DFT results

monoclinic Pb3Hf2SnO9 in #6, with the lattice vectors of Pb3Ti2SnO9
functional: HSE06
calculated smallest direct gap: 3.761 eV

Hf2S3O in P21, -0.8% biaxial strain in the (100) plane
functional: HSE06@PBE
calculated smallest direct gap: 2.579 eV

Al4PAs2Sb in Pm
functional: HSE06@PBE
calculated smallest direct gap: 1.613 eV

monoclinic In4Te2SeS in #8
functional: HSE06@PBE
calculated smallest direct gap: 1.033 eV

orthorhombic NaScSe2O6 in #62, [010], [100] shear strain component = +2.25%
functional: HSE06
calculated smallest direct gap: 5.399 eV
experiment: unstrained NaScSe2O6 (Pnma): optical gap 5.5 eV (298 K, UV-vis diffuse reflectance)

orthorhombic NaIO2H2 in #63
functional: HSE06@PBE
calculated smallest direct gap: 3.531 eV

orthorhombic CdSO4 in #63
functional: HSE06@PBE
calculated smallest direct gap: 5.543 eV

monoclinic SnSi7C8 in #6, (001)-plane biaxial strain: -0.75%
functional: HSE06@PBE
calculated smallest direct gap: 2.442 eV

tetragonal TaSbO5 in #107, under 7.5 GPa
functional: PBEsol
calculated smallest direct gap: 2.211 eV

trigonal LaYO3 in #156
functional: HSE06
calculated smallest direct gap: 5.995 eV

Te3MoO12 in Im-3m
functional: HSE06
calculated smallest direct gap: 2.043 eV

Cr2O3 in R-3c, -2% biaxial strain in the (10-10) plane
functional: PBEsol
calculated smallest direct gap: 1.469 eV
experiment: Cr2O3 (corundum, R-3c): smallest direct gap 3.2 eV (film, 300 K, UV-Vis-IR absorption)

orthorhombic SbF3 in #62
functional: HSE06@PBE
calculated smallest direct gap: 6.250 eV

Sc2Se2Te, sheet
functional: HSE03
calculated smallest direct gap: 1.784 eV

TiO2-II, uniaxial strain ∥ [001]: -0.5%
functional: PBEsol
calculated smallest direct gap: 2.739 eV
experiment: unstrained TiO2 (anatase, I41/amd): smallest direct gap 3.98 eV (experiment quoted from earlier work)

triclinic LaB2O4Cl in #2
functional: LDA
calculated smallest direct gap: 4.979 eV